First-principles data

With r2SCAN+rVV10, we obtain for Si3N [Cmmm] a cell parameter a of 6.717 angstrom, a length of lattice vector b of 11.62 angstrom, a length of lattice vector c of 6.727 angstrom, a mass per unit volume of 1.243 g/cm³, a mean distance to the closest neighbouring atom of 1.955 angstrom and a shortest N–neighbor distance in the first coordination shell of 1.109 angstrom. With rSCAN, we obtain for Rb2TlAs [Amm2] (remark: doubtful: it includes the strain energy of another functional's geometry) a formation enthalpy of -0.38 eV/atom. With PBEsol, we obtain for CuFeO2 [C2/m] a net spin moment of 0.00 μB per atom. Experiment gives CuFeO2 (delafossite, rhombohedral, R-3m) a saturation moment per atom of 1.25 μB (powder, in a saturating field, 8 K, pulsed-field magnetization). Calculations on cubic double perovskite Ba2BiTaO6 with r2SCAN yield a hole effective mass mh* harmonically averaged over directions of 0.357 m0. With DD-r2SCANH, we obtain for Li2Si3O7 [Pbcm] (-0.8% uniaxial deformation along [100]) a calculated lowest direct bandgap of 9.900 eV. With r2SCAN+rVV10, we obtain for Pb3Cd2S5 [R3m] a mass per unit volume of 6.320 g/cm³, a mean distance to the closest neighbouring atom of 2.638 angstrom, a cell parameter a of 4.141 angstrom, a length of lattice vector c of 53.45 angstrom and a mean bond length between the Cd site and its 4 nearest neighbours of 2.564 angstrom. With r2SCAN, we obtain for Cs2SnCl6 [I4/mmm] (started as P21/c) a calculated energy band gap of 3.20 eV. Experimentally, Cs2SnCl6 (Fm-3m) has an optical gap of 4.89 eV (powder, diffuse reflectance). With PBEsol+SOC, we obtain for TiRu6Al [Pmm2] a mean density of states in a window of roughly ±0.2 eV centred on EF of 0.960 states/eV per atom.